magnetite (ferrosoferric oxide) (space group No. 227) / LDA / spin moment of Fe 3.03 μB; vs experiment: ordered moment = 3.82 μB (single crystal, for Fe, 298 K, A (tetrahedral) site, 1.2% Ti, room temperature uncertain)
spinel ZFO / r²SCAN / spin moment of Fe 3.89 μB; vs experiment: ordered moment = 3 μB (single crystal, for Fe, 6 K, single-crystal neutron diffraction)
FeGe(OH)6 (space group P1) / r2SCAN+D4 / spin moment of Fe 3.47 μB
frohbergite (iron ditelluride) / PBEsol / spin moment of Fe 0.00 μB